First-principles data

r²SCAN+rVV10 predicts that HfNi3Ge2 in P63/mmc has an electronic density of states near the Fermi level (within about 0.4 eV) of 0.553 states/eV per atom. mBEEF gives a Hg dopant on an In site (10-fold site) in Zn2In3 in P63/mmc (1 of 18 replaced) an electronic density of states near the Fermi level (within about 0.4 eV) of 0.356 states/eV per atom. r²SCAN gives the (100) facet of PdGeBi in C2/m (17.5 Å thick film) an average nearest-neighbor distance ⟨d_NN⟩ of 2.618 Å, a separation of the film's two opposite outermost atomic planes of 15.08 Å and a shortest interatomic distance d_min of 2.503 Å. HISS predicts that a slab model of the (0001) surface of Rh2Pd3 (~11 Å slab cut parallel to {111} of the cubic parent structure, with Co occupying the outermost Rh sites) has a WF of 4.49 eV. HSE predicts that Ba2Se3 in P-1 has a computed energy band gap of 2.08 eV. CAM-B3LYP+SOC gives Ga4Al2AsSb5 in P1 a computed largest gap near E_F of 2.530 eV and a computed E_LUMO − E_HOMO of 2.530 eV. WC gives Y4Ni2SiGe3 in Cm (remark: doubtful: it includes the strain energy of another functional's geometry) an energy relative to the composition-weighted average of Y2NiSi2 and Y2NiGe2 in their C2/m forms of 8.811 meV/atom. r²SCAN gives TaAlCu4 in F-43m a crystallographic density D_x of 9.764 g/cm^3, an average nearest-neighbor distance ⟨d_NN⟩ of 2.540 Å, a unit cell dimension a of 6.799 Å and an avg. distance from Cu to its 6 NNs of 2.404 Å. r²SCAN gives the (001) facet of Ru3Rh2CoAl6 in Immm (12.5 Å thick film) a computed energy band gap of 0.00 eV. r²SCAN gives Ge substituting for Si in SrSi2 in P4332 (1 in 16) an energy of substitution of -0.12 eV. GGA-PBEsol gives Sc6AlGaO in F-43m a compression modulus of 85 GPa. HSE gives an Al dopant on a vanadium site in palmierite-type strontium orthovanadate (with 12.5% aluminum) (remark: doubtful: the cell's symmetry or starting geometry may have kept it from a lower structure) a computed largest gap near E_F of 3.377 eV, a computed E_LUMO − E_HOMO of 1.528 eV and a maximum local spin moment of 0.539 μ_B. Measurements on undoped Sr3V2O8 (R-3m) find an optical gap of 3.75 eV (powder, diffuse reflectance edge). HSE gives the (110) facet of Y2PdGa in Fm-3m (9.9 Å thick film) (remark: doubtful: it includes the strain energy of another functional's geometry) a surface formation energy of 0.98 J/m^2. r²SCAN gives an Al dopant on a Fe site (site 3 of 3) in Fe3Co5Pd2 in P3m1 (with 16.7% aluminum) an electronic density of states near the Fermi level (within about 0.4 eV) of 0.889 states/eV per atom, a spin polarization near the Fermi level of -67.40 %, a total magnetization of the cell of 33.63 μ_B and a maximum local spin moment of 3.045 μ_B. r²SCAN predicts that Ni8Sb in I4/mmm has a unit cell dimension a of 7.553 Å, a lattice constant c of 3.605 Å, a crystallographic density D_x of 9.548 g/cm^3, an average nearest-neighbor distance ⟨d_NN⟩ of 2.446 Å and a shortest interatomic distance d_min of 2.408 Å. GGA-PBEsol predicts that a neutral Pd-on-Bi antisite (site 2 of 2) in CrPd12Bi3 in P4/mmm (32-atom cell, from the pure elements) has a formation energy E_f of 0.82 eV. r²SCAN predicts that Zr substituting for Ba (6-fold site) in Ba3V2O8 in R-3m (16.7% Zr) (remark: doubtful: two programs disagree under PBEsol) has a maximum local spin moment of 1.504 μ_B. r²SCAN predicts that a neutral vacancy on the La sublattice in LaBiO2Te in I4mm (25 atoms per supercell) (remark: doubtful: the cell, or its vacuum, may be too small for this result) has a maximum local spin moment of 0.343 μ_B. AM05 gives the (001) facet of ZrNbSb in I4/mmm (22.3 Å thick film) a WF of 3.10 eV. HSE predicts that the (110) surface of WMoPt4 in P4/mmm (5.8 Å film) has a WF of 5.16 eV. GGA-PBEsol gives the (010) facet of Cu2NiO3 in Pmmn (9.3 Å thick film) (remark: not the ground state) an average nearest-neighbor distance ⟨d_NN⟩ of 1.949 Å, a separation of the film's two opposite outermost atomic planes of 7.456 Å and a shortest interatomic distance d_min of 1.919 Å. r²SCAN predicts that O substituting for N in SrIrBN in P4/nmm (1 in 8) has an energy of substitution of -3.95 eV. MACE-MPA-0 (machine-learned potential) predicts that neutral Li in an interstitial position in Sn4Ge3 in P1 (28-atom supercell, Ge-rich conditions) has a formation energy E_f of -0.27 eV. r²SCAN gives the (100) surface of Ba2CdB2O6 in C2/m (12.7 Å film) a computed minimum vertical band gap of 3.178 eV. r²SCAN predicts that K2H6PbO6 in R-3 (remark: doubtful) has a lattice constant c of 12.82 Å. In experiments on K2H6PbO6 (R-3), a = 6.621, c = 12.975 Å (diffraction). GGA-PBEsol predicts that Ba4SbTe2Cl in I4/mmm has an atomic volume of 40.4 Å3/atom. r²SCAN predicts that the (110) facet of TiRuRhAl in F-43m (6.4 Å thick film) has a surface formation energy of 2.63 J/m^2. HSEsol predicts that Hf3Ti2Ge3 in P63/mcm has an electronic density of states near the Fermi level (within about 0.4 eV) of 0.383 states/eV per atom. GGA-PBEsol predicts that Ge7C in P-43m has a computed energy band gap of 0.00 eV. r²SCAN gives a neutral C vacancy in Hf4CN3 in P4/mmm (32-atom cell) a mean radial displacement of the defect's first coordination shell (positive outward) of 0.035 Å and a largest host-atom relaxation distance of 0.051 Å. TM predicts that Fe12Ir2AlSn in P2/m has an electronic density of states near the Fermi level (within about 0.4 eV) of 0.728 states/eV per atom, a spin polarization near the Fermi level of -27.70 % and a maximum local spin moment of 2.681 μ_B. r²SCAN predicts that a neutral vacancy on the Nb sublattice (16-fold site) in Ta2Nb4Si5 in C2/c (44-atom cell, μ_i = μ_i(pure element)) has a formation energy E_f of 3.09 eV.